Computed values

formula  symmetry  system  method  average volume per atom [Å^3/atom]  measured
MgBeSi2As4  I-4  -  DFT (r2SCAN)  21.2  -
cubic barium ruthenium trioxide  -  -  SevenNet-0 (machine-learned potential)  13.5  BaRuO3 (R-3m): volume = 13.78 Å³/atom (diffraction)
sodium scandium indium bromide (Na2ScInBr6)  R3  -  DFT-PBEsol  30.9  -
BSi2As  I-42d  at 3 gigapascals  r²SCAN0  15.6  -